Compound & Space group & Case & measured & Functional & Remark & Result \\
\hline
SrSbBr & Fdd2 & - & - & DFT (PBEsol) & - & volume 33.4 Å³ per atom \\
NiSi2 & Fm-3m, no. 225 & cobalt incorporated on the nickel sublattice, 1 in 16 & - & r2SCAN meta-GGA & doubtful & density of states within about 0.4 eV of the Fermi level 0.270 states/eV per atom \\
AlIn2GaN4 & Cm & - & - & r2SCAN meta-GGA & - & electron effective mass 0.14 electron masses \\
MnSe & - & (001)-oriented slab, about 8 Å thick, with Fe for the outermost Mn & - & DFT (PBEsol) & - & mean distance to the nearest neighbour 2.505 Å; height between the outermost atoms 5.237 Å; distance from a replaced site to the nearest atom of the rest of the film 2.391 Å \\
Hf2Ge & I4/mcm, no. 140 & neutral oxygen interstitial, 24-atom cell, Hf-rich & - & DFT (PBE) & doubtful: it includes the strain energy of another functional's geometry & formation energy -3.88 eV \\
Ga3InS6 & R3, no. 146 & germanium incorporated on the indium sublattice, 1 in 4 & - & HSE06 hybrid DFT & - & net spin moment of the cell 1 μB; largest spin moment on one atom 0.118 μB \\
ReSTe(001) surface & F-43m, no. 216 & 15.3 Å film & - & DFT (PBE) & - & surface energy 0.50 J/m² \\
MoZrS3Te & P3m1, no. 156 & iodine incorporated on the sulfur sublattice (site 3 of 6), 5.56% I & - & DFT-LDA & - & density of states within about 0.4 eV of the Fermi level 0.248 states/eV per atom \\
Ag4BrClI2 & I4mm & sheet, 2 layers & - & PBE+D3(BJ) & doubtful & ionization energy 6.31 eV \\
InTl(11-20) surface & R-3m, no. 166 & 5.2 Å film & - & r2SCAN meta-GGA & doubtful: it includes the strain energy of another functional's geometry & surface energy 0.41 J/m² \\
Zr(111) surface & Fm-3m, no. 225 & 12.9 Å film & - & DFT (PBEsol) & - & density of states within about 0.2 eV of the Fermi level 1.401 states/eV per atom \\
H4FeMnO4 & P2/m, no. 10 & aluminum incorporated on the manganese sublattice, 1 in 4 & - & rVV10 & not the ground state & substitution energy -2.79 eV \\
cubic Laves phase W2Hf & - & scandium incorporated on the hafnium sublattice, 1 in 8 & - & DFT-LDA & doubtful: it includes the strain energy of another functional's geometry & substitution energy 0.56 eV \\
Li4NH & - & (001)-oriented slab, about 10 Å thick & - & BLYP & - & calculated smallest direct gap 1.651 eV \\
cubic SrF2 & Fm-3m & - & volume = 15.54 Å³/atom (diffraction) & PBE+D3(BJ) & - & volume 16.6 Å³ per atom \\
GaB6As & C2 & neutral B vacancy (site 3 of 12), 32-atom cell, from the pure elements & - & PBE+D3(BJ) & doubtful: it includes the strain energy of another functional's geometry & formation energy 2.15 eV \\
otavite (CdCO3) & R-3c, no. 167 & - & a = 4.919, c = 16.289 Å (calcite structure, powder, 300 K, energy-dispersive XRD) & DFT (PBE) & - & lattice constant a 5.013 Å; lattice constant c 16.63 Å \\
MgTaN2 & - & (110) film, about 9 Å thick ({100} on the underlying cubic axes), with Cd for the outermost Mg & - & WC & - & density of states within about 0.2 eV of the Fermi level 0.281 states/eV per atom \\
Cd2SeTe & P3m1 & neutral Se-on-Cd antisite (next to 1 Se and 3 Te), 36-atom cell & - & PBE+D3(BJ) & - & calculated widest gap near the Fermi level 0.283 eV; calculated gap between filled and empty levels 0.283 eV \\
Ag3NaCl2Br2 & P4mm, no. 99 & neutral vacancy on the chlorine sublattice (next to 5 Ag and 1 Na), 32-atom cell, from the pure elements & - & MACE-MPA-0 (machine-learned potential) & - & formation energy 2.02 eV \\
NiAs-type CrTe & - & - & volume = 21.31 Å³/atom (diffraction) & SevenNet-0 (machine-learned potential) & - & volume 23.3 Å³ per atom \\
Al2NP(11-20) surface & P3m1, no. 156 & 6.9 Å film & - & HSE06+D3(BJ) & - & ionization energy 5.77 eV \\
GeSiN2O(100) surface & P2_1, no. 4 & 19.2 Å film & - & DFT (PBEsol) & - & electron affinity 3.86 eV \\
Mg2ZnO3 & Immm & (010) surface, 8.5 Å film & - & HSE06@PBE & - & electron affinity 2.16 eV \\
LaCuOSe & P4/nmm & Pb substituting for La, 1 in 8 & - & DFT-LDA & doubtful: it includes the strain energy of another functional's geometry & substitution energy 5.76 eV \\
B2 TiZn & Pm-3m & In substituting for Ti, 1 in 16 & - & DFT (PBE) & - & calculated gap between filled and empty levels 0.000 eV \\
Al4Cu(001) surface & Immm, no. 71 & 21.1 Å film & - & DFT-LDA & - & density of states within about 0.2 eV of the Fermi level 0.388 states/eV per atom \\
zincblende SiGe & - & - & - & SevenNet-l3i5 (machine-learned potential) & - & bulk modulus 79 GPa \\
CoMoTa2 & Fm-3m, no. 225 & - & - & DFT (PBE) & - & formation energy -0.14 eV per atom \\
Ti3NbN4 & Cmmm & - & - & r2SCAN+rVV10 & - & density of states within about 0.4 eV of the Fermi level 0.427 states/eV per atom \\
As2S3 & P21/c & sheet, 2 layers & - & PBE+D3(BJ) & - & ionization energy 5.71 eV \\
HfS2 & P6_3mc, no. 186 & - & HfS2 (P-3m1): band gap = 2.06 eV (20 K, transmittance and thermoreflectance) & DFT-LDA & - & calculated band gap 0.79 eV \\